Simulation summary

[PET-OMAD-S (machine-learned potential)] Nb₂SiC (space group P6₃/mmc, hexagonal): atomic volume = 13.7 Å3/atom
[DFT (PBEsol)] D03 Mn₃Ga, P = 1.5 GPa: atomic volume = 11.6 Å3/atom
[MACE-MPA-0 (machine-learned potential)] MnFeGe (space group Pmmn), +2.4% biaxial strain in the (001) plane: atomic volume = 13.8 Å3/atom
[hybrid DFT (HSE06)] Ba₂PdAu₃Ga₄ (space group P4̄m2, tetragonal): atomic volume = 22.7 Å3/atom
[PET-MAD-S 1.6 (machine-learned potential)] SrMgAg₅ (space group I4̄m2, tetragonal), +1% (001) biaxial strain: atomic volume = 21.1 Å3/atom
[SevenNet-l3i5 (machine-learned potential)] Mo₃Cr₂ (space group P4/mmm, tetragonal): atomic volume = 14.1 Å3/atom
[PET-OMat-S (machine-learned potential)] Nb₂Ru (space group P3̄m1, trigonal): atomic volume = 16.7 Å3/atom
[DFT (PBEsol)] NbW₅Mo₂ (space group I4/mmm, tetragonal): atomic volume = 15.8 Å3/atom
[PET-OMat-S (machine-learned potential)] Ni₄BGe (space group P4/mmm, tetragonal): atomic volume = 11.5 Å3/atom
[PET-MAD-S 1.6 (machine-learned potential)] CaZnBiSb (space group I4/mmm), +1% biaxial strain in the (100) plane: atomic volume = 27.3 Å3/atom
[r²SCAN+D3(BJ)] PbP (space group P-3m1): atomic volume = 23.8 Å3/atom
[MACE-MPA-0 (machine-learned potential)] Ce₂CuRh₅B₂ (space group I4/mmm, tetragonal): atomic volume = 15.0 Å3/atom
[DFT (PBEsol)] Ni2AgCu5 (space group C2/m), -2% biaxial strain in the (010) plane: atomic volume = 11.5 Å3/atom
[MACE-MPA-0 (machine-learned potential)] LaCu₇O₁₂ (space group Im3̄, cubic): atomic volume = 10.1 Å3/atom
[hybrid DFT (HSE06)] Zn2HfZrN4 (space group P2/m): atomic volume = 11.2 Å3/atom
[DFT (r2SCAN)] CoAuInSb (space group P2/m, monoclinic), ordered Pm structure with 67% unlike-atom pairs: atomic volume = 19.7 Å3/atom
[DFT (PBEsol)] ScMn₂Ge₄ (space group I4/mmm, tetragonal): atomic volume = 15.3 Å3/atom
[AM05] TaNbSe₈ (space group P422, tetragonal): atomic volume = 22.3 Å3/atom
[DFT (r2SCAN)] Cs2TlScCl6 (space group P4/mmm): atomic volume = 33.6 Å3/atom
[DFT (r2SCAN)] LiGaSe₂ (space group P4̄m2, tetragonal): atomic volume = 23.0 Å3/atom; vs observed: LiGaSe2 (Pna21): volume = 22.98 Å³/atom (diffraction)
[HSE03] Au₇Co (space group Fm3̄m, cubic) (remark: not the ground state): atomic volume = 17.2 Å3/atom
[DFT (PBEsol)] KBaP (space group F-43m), +2.4% biaxial strain in the (110) plane: atomic volume = 36.8 Å3/atom
[r²SCAN+SOC] Cd₅ZnSTe₅ (space group P3m1, trigonal): atomic volume = 32.4 Å3/atom
[r²SCAN+rVV10] Cr₂Te₂BrI (space group Pmm2, orthorhombic), spin-unpolarized: atomic volume = 26.0 Å3/atom